DFT results

When cubic indium phosphide [F-43m, cubic] (-1.2% strain applied along the [110] axis) is calculated with GGA-PBEsol, the density is 4.804 g/cm³, the mean distance to the nearest neighbour is 2.536 Å, the shortest distance from P to its first shell of neighbours is 2.536 Å, the longest distance from P to its first shell of neighbours is 2.542 Å and the mean transverse strain is 0.340 %. Experimentally, unstrained InP (cubic -43m, F-43m) has a density of 4787 kg/m³.
When CsCl-type rhodium aluminide is calculated with GGA-PBEsol, the bulk modulus is 213 GPa.
When half-Heusler TiNiSn [F-43m] is calculated with GGA-PBEsol (remark: without LO-TO splitting), the highest zone-center phonon is 254 cm⁻¹. In the lab, TiNiSn (F-43m) shows a highest zone-centre phonon of 255 cm⁻¹ (Raman spectroscopy).
We ran GW (G₀W₀@PBE) on rock-salt zinc oxide (under 6 GPa pressure) and found that its calculated smallest direct gap is 3.753 eV. Measurements on ZnO (adamantine, P63mc) at ambient pressure find a band gap of 3.3 eV (300 K).